DFT results

Crystal & Space group & experimental value & Theory & Remark & Result \\
\hline
rhombohedral Sn₂Cd₃Se₂Te₃ & #160 & - & PET-OMat-S (machine-learned potential) & without LO-TO splitting & highest optical phonon frequency at Γ 139 cm⁻¹ \\
tetragonal lanthanum orthovanadate & #141 & a = 7.457, c = 6.548 Å (powder) & DFT (r2SCAN) & - & lattice parameter a 7.462 Å; cell parameter along the c axis 6.549 Å; crystallographic density D_x 4.623 g/cc; mean nearest-neighbour distance 1.841 Å; smallest separation between any vanadium atom and another atom 1.716 Å \\